GGA-PBEsol run on Sn3Ge8Pb (P3m1), -0.75% biaxial strain in the (11-20) plane (remark: without LO-TO splitting) finished: highest Γ-point phonon frequency = 255 cm^-1
GGA-PBEsol run on YPt2Sn (#225) (remark: without LO-TO splitting) finished: highest Γ-point phonon frequency = 175 cm^-1
vdW-DF3-opt2 run on Sr6ZrO8 (#225) (remark: without LO-TO splitting) finished: highest Γ-point phonon frequency = 558 cm^-1
r²SCAN run on Mn2FeIn (#216), using the Mn2FeAl cell parameters (remark: without LO-TO splitting) finished: highest Γ-point phonon frequency = 242 cm^-1
GGA-PBEsol run on Cs2NaGaH6 (Fm-3m) (remark: without LO-TO splitting) finished: highest Γ-point phonon frequency = 1376 cm^-1
r²SCAN run on Mn2CoSn (#216), +1.2% [111] uniaxial strain (remark: without LO-TO splitting) finished: highest Γ-point phonon frequency = 246 cm^-1
GGA-PBEsol run on PtPdSn (#12) (remark: without LO-TO splitting) finished: highest Γ-point phonon frequency = 175 cm^-1
GGA-PBEsol run on MgYNO (Pmc21) (remark: without LO-TO splitting) finished: highest Γ-point phonon frequency = 524 cm^-1
GGA-PBEsol run on tetragonal PbTiO3, sheared by +2.25% between the [001] and [100] axes (remark: without LO-TO splitting) finished: highest Γ-point phonon frequency = 677 cm^-1; vs experiment: unstrained PbTiO3 (tetragonal perovskite, P4mm): highest zone-centre phonon 626.8 cm⁻¹ (ceramic, 300 K, unpolarised Raman)
HSE run on Sc2Zr2CoNiZn2 (#107), P = 8 GPa (remark: without LO-TO splitting) finished: highest Γ-point phonon frequency = 289 cm^-1
HSE run on SrThI6 (R-3) (remark: without LO-TO splitting) finished: highest Γ-point phonon frequency = 137 cm^-1
GGA-PBEsol run on RbNa2AuO2 (#58) (remark: without LO-TO splitting) finished: highest Γ-point phonon frequency = 606 cm^-1
HSE run on Nb3Au2 (#139), +1.5% [100] uniaxial strain (remark: without LO-TO splitting) finished: highest Γ-point phonon frequency = 254 cm^-1
rVV10 run on WHf3O8 (#187) (remark: without LO-TO splitting) finished: highest Γ-point phonon frequency = 695 cm^-1
GGA-PBEsol run on ZnAl2HfO6 (#146) (remark: without LO-TO splitting) finished: highest Γ-point phonon frequency = 695 cm^-1
HSE run on TiZnBi (#139), sheared by +5.4% between the [110] and [001] axes (remark: without LO-TO splitting) finished: highest Γ-point phonon frequency = 277 cm^-1